Computed values

fluorite-type PtAl2 [Fm-3m], neutral Pt vacancy, 48-atom cell / DFT (PBEsol) / mean outward relaxation of the nearest neighbours around the defect -0.014 angstrom / maximum host-atom displacement 0.038 angstrom
r-BN [R3m], sheet, 2 layers / r²SCAN+rVV10 / hole conductivity effective mass (directional harmonic mean) 1.440 mₑ
zinc blende indium(III) nitride, (110) slab, 7.1 Å thick film / DFT (PBE) / electron affinity 4.64 eV; vs observed: InN (P63mc): electron affinity = 5.8 eV
ordered Ge<sub>0.5</sub>Si<sub>0.5</sub>O<sub>2</sub> [P2<sub>1</sub>/c], (010) slab, 8.6 Å thick film / HSE06@PBE / calculated bandgap 4.85 eV
orthorhombic tungsten telluride, 2D sheet, 1 layer thick / r2SCAN meta-GGA / work function 4.49 eV; vs observed: WTe2 (Pmn21): work function = 4.9 eV ((001) face, laser ARPES)
Co1 Cr1 Si2 [P2<sub>1</sub>] / r2SCAN meta-GGA / net magnetization 0.19 μB per atom
Ag2 Bi1 Cs3 K1 Sb1 [Pm] / DFT (PBE) / hole conductivity effective mass (directional harmonic mean) 1.803 mₑ / K<sub>4</sub>Ag<sub>2</sub>SbBi–Cs<sub>4</sub>Ag<sub>2</sub>SbBi mixing energy (Amm2 endmembers as reference) 8.465 meV per atom
hcp copper, (0001) slab, 12.5 Å thick film / DFT (PBEsol) / average nearest-neighbor distance ⟨d<sub>NN</sub>⟩ 2.514 angstrom / geometric slab thickness excluding atomic radii 10.34 angstrom / closest atom–atom distance 2.514 angstrom
CuInO2 [R3m] / DFT (PBEsol) / average DOS within approximately ±0.2 eV of the Fermi level 0.382 states/eV per atom / Fermi-surface average of v<sub>F</sub> 1.916 10⁵ m/s
In2Ga3P5 [Cm], (010) surface, 8.0 Å film / DFT (PBE) / VBM depth below vacuum 5.31 eV
strontium tungsten oxide [C2/c] / HSE06 hybrid DFT / calculated largest E<sub>g</sub> near the Fermi energy 5.923 eV / calculated energy separation between the highest filled and lowest empty states 5.923 eV
Cu1 Ti1 [P-6m2], point defect Vac<sub>Cu</sub><sup>0</sup>, periodic cell with 36 atoms / DFT (PBE) / mean outward relaxation of the nearest neighbours around the defect -0.048 angstrom / maximum host-atom displacement 0.212 angstrom
HfZr3N4 [P-1], C substituting for N (site 5 of 5), 1 in 16 / DFT (PBEsol) / lattice constant a 3.212 angstrom / b lattice parameter 7.193 angstrom / unit-cell parameter c 8.514 angstrom / average bond length at the dopant site (6 nearest neighbors) 2.264 angstrom / change in cell volume per atom 0.530 %
Zn2SeS [P-4m2] / r2SCAN meta-GGA / ZnSe–ZnS mixing energy (F-43m endmembers as reference) 9.489 meV per atom
LiNbO3, (10-11) film, about 9 Å thick, with Se for the outermost O / DFT-LDA / calculated bandgap 2.02 eV
lithium iron dioxide [I4<sub>1</sub>/amd], (001) slab, 4.1 Å thick film / DFT (PBEsol) / average nearest-neighbor distance ⟨d<sub>NN</sub>⟩ 1.996 angstrom / geometric slab thickness excluding atomic radii 2.240 angstrom / closest atom–atom distance 1.995 angstrom
Ag1 Al5 [P2/m], point defect Ti<sub>Al</sub> (next to 1 Ag and 11 Al), 1 in every 30 substituted / MACE-MPA-0 (machine-learned potential) / substitution energy -1.11 eV
Bi2 S2 Se1 [P2/m] / PBE+D3(BJ) / ΔH<sub>f</sub> -0.46 eV/atom
ordered Ga<sub>0.6</sub>Al<sub>0.4</sub>P [R3m], (11-20) slab, 5.8 Å thick film / r²SCAN+D3(BJ) / calculated bandgap 0.77 eV
Ag3 Zn1 [Pm-3m], (111) slab, 6.9 Å thick film / DFT (PBEsol) / work function 4.60 eV
layered hexagonal aluminium nitride, (10-10) slab, 17.2 Å thick film / DFT (PBE) / electron affinity 2.64 eV; vs observed: AlN (wurtzite, P63mc): electron affinity = 1.9 eV (298 K)
Pb3Si5 [R3m] / DFT-LDA (remark: doubtful: it includes the strain energy of another functional's geometry) / ΔH<sub>f</sub> 0.35 eV/atom
Li [Im-3m], neutral Li vacancy, 54-atom cell, from the pure elements / DFT (PBE) (remark: doubtful: it includes the strain energy of another functional's geometry) / formation energy E<sub>f</sub> 0.61 eV; vs observed: Li (Im-3m): vacancy formation energy = 0.48 eV (high end of differing experimental values)
ordered Si<sub>2.5</sub>Ge<sub>1.5</sub>C [I-4m2], (100) slab, 7.1 Å thick film / rev-vdW-DF2 / work function 4.76 eV